- MgZn4O5 (R-3m): DFT-r2SCAN volume 9.7 Å³/atom
- Ir2Ni (P-3m1): PET-OMat-S (machine-learned potential) volume 13.5 Å³/atom
- cobalt(II) selenide (CoSe) (P63/mmc): WC volume 14.5 Å³/atom; vs lab value: volume 15.12 Å³/atom (diffraction)
- In3Sb (Pmm2), -3.6% (100) biaxial strain: DFT-r2SCAN (remark: doubtful: it relaxed to a cell whose proportions differ from the given one's by over 8%) volume 26.4 Å³/atom
- wurtzite gallium(III) arsenide: GFN1-xTB (tight binding) volume 24.1 Å³/atom; vs lab value: GaAs (F-43m): volume 22.59 Å³/atom (diffraction)
- Hf2Sn2S7Se (Cm): PET-MAD-S 1.6 (machine-learned potential) volume 23.8 Å³/atom
- Al2InGaSe6 (P-3m1): PET-MAD-S 1.6 (machine-learned potential) volume 24.4 Å³/atom
- PbWS2Se2 (Cm): rVV10 volume 25.5 Å³/atom
- germanium-IV: SevenNet-0 (machine-learned potential) volume 21.9 Å³/atom; vs lab value: Ge (Fd-3m): volume 22.63 Å³/atom (diffraction)
- ZrTiO4 (F-43m): DFT-r2SCAN volume 27.2 Å³/atom
- Ge2SSe (Pmn21), +3% (010) biaxial strain: rev-vdW-DF2 volume 23.3 Å³/atom
- GaAl2N3 (P3m1): DFT-PBEsol volume 10.8 Å³/atom
- InAlN2 (R3m), at 8 GPa: SCAN volume 12.3 Å³/atom
- SnPbO2 (P4mm), -3% (001) biaxial strain: PBE+D3(BJ) volume 18.1 Å³/atom
- Mo2S3Se (P3m1), under uniaxial strain of -2% in the [0001] direction: GFN1-xTB (tight binding) (remark: doubtful: it relaxed to a cell whose proportions differ from the given one's by over 8%) volume 18.1 Å³/atom
- TaMn2 (P63/mmc), +1.6% (0001) biaxial strain: CHGNet 0.3.0 (machine-learned potential) volume 13.2 Å³/atom; vs lab value: unstrained TaMn2 (P63/mmc): volume 13.26 Å³/atom (diffraction)
- B2 nickel monosilicide: DFT-r2SCAN volume 11.0 Å³/atom; vs lab value: NiSi (Pnma): volume 12.09 Å³/atom (diffraction)
- Cd2CuO3 (Immm), +0.5% (100) biaxial strain: DFT-PBEsol volume 12.1 Å³/atom
- MnP-type rhodium germanide, under uniaxial strain of +2.4% in the [100] direction: PET-OMAD-S (machine-learned potential) volume 14.8 Å³/atom; vs lab value: unstrained RhGe (Pnma): volume 15.01 Å³/atom (diffraction)
- NiCuAl (P3m1): EAM (force field) (remark: doubtful: it relaxed to a cell whose proportions differ from the given one's by over 8%) volume 13.1 Å³/atom
- CuSnP2 (I-42d): DFT-PBE volume 22.0 Å³/atom
- La2GaAlO6 (R-3): DFT-r2SCAN volume 11.4 Å³/atom
- GeSi2 (I-4m2), +1% (001) biaxial strain: DFT-PBEsol volume 21.2 Å³/atom
- cubic strontium molybdate(IV): DFT-PBE volume 12.8 Å³/atom
- CaTi4P6O24 (R-3), +1.5% uniaxial strain along [0001]: PET-OMAD-S (machine-learned potential) volume 13.0 Å³/atom
- EuIr4B4 (P42/n): PBE+U volume 13.2 Å³/atom; vs lab value: volume 12.84 Å³/atom (diffraction)
- Ge3Si5 (Pmm2), +3% (001) biaxial strain: DFT-PBEsol volume 21.8 Å³/atom
- BiRuLa2O6 (R3), at 10 GPa: DFT-PBE volume 13.8 Å³/atom
- CoSbS (P213), -2.4% biaxial strain in the (001) plane: MACE-MPA-0+D3(BJ) (machine-learned potential) volume 15.6 Å³/atom; vs lab value: unstrained CoSbS (Pmn21): volume 17.15 Å³/atom (diffraction)
- bismuth trioxide (Bi2O3) (P-3m1), at a pressure of 1.5 GPa: DFT-PBE volume 15.6 Å³/atom; vs lab value: Bi2O3 (P-421c) at ambient pressure: volume 16.91 Å³/atom (diffraction)
- titania (TiO2) (P42/nmc): DFT (LDA) volume 9.3 Å³/atom; vs lab value: TiO2 (P42/mnm): volume 10.39 Å³/atom (300 K, diffraction)
- Ba2ZrTiO6 (Fm-3m): rigid-ion Morse (force field) volume 13.7 Å³/atom